First-principles data

DFT-PBEsol run on ordered Sc0.875In0.125N in No. 12, biaxially strained by -0.5% in the (010) plane finished: electron effective mass = 0.26 m₀
DFT-PBEsol run on KBiTi2O6 in No. 38, external pressure of 8 GPa finished: atomic volume = 12 Å³/atom
PBE+D3(BJ) run on Sn4GeS5Se5 in No. 156, biaxially strained by -3% in the (0001) plane finished: εzz (z normal to the (0001) plane) = 2.809 %
PET-OMat-S (machine-learned potential) run on Ta3VO10 in No. 99 finished: lowest optical phonon frequency at Γ (imaginary shown as negative) = -190.0 1/cm
DFT-PBE run on Ag2PbSnS4 in C2/m, on the lattice of Ag2PbGeS4 finished: mean nearest-neighbour distance = 2.688 Å, mean distance d_avg of the 6 nearest atoms from the Sn site = 2.701 Å
DFT-PBEsol run on orthorhombic perovskite strontium hafnate in No. 62 finished: a = 5.780 Å, lattice parameter b = 8.127 Å, c lattice constant = 5.739 Å, D_calc = 7.740 g/cc, mean nearest-neighbour distance = 2.162 Å, minimum first-shell distance around O = 2.077 Å; vs expt.: a = 4.069 Å (perovskite, pseudocubic cell, on the paper's own axes), density = 7.6 g/cm³ (orthorhombic perovskite)
DFT-PBEsol run on rocksalt scandium nitride in No. 225, biaxially strained by +1.5% in the (001) plane finished: atomic volume = 11 Å³/atom; vs expt.: unstrained ScN (Fm-3m): volume = 11.39 Å³/atom (diffraction)
PBE+rVV10L run on VC in P-6m2 finished: atomic volume = 9 Å³/atom; vs expt.: VC (Fm-3m): volume = 9.14 Å³/atom (diffraction)
LAK run on CsSnBrI2 perovskite in No. 123, biaxially strained by -0.75% in the (001) plane finished: calculated E_gap = 0.5 eV; vs expt.: unstrained CsSnBrI2 (phase not stated): optical gap = 1.37 eV (Tauc plot)
SevenNet-l3i5 (machine-learned potential) run on Mo6NiTe8 in No. 148 finished: ΔEf = -0.1 eV/atom
DFT-PBE run on Fe8Co7Ni in No. 123, biaxially strained by -1% in the (001) plane finished: εzz (z normal to the (001) plane) = 1.329 %
DFT-PBEsol run on Rh3Co7 in No. 156, biaxially strained by -1% in the (0001) plane finished: atomic volume = 11 Å³/atom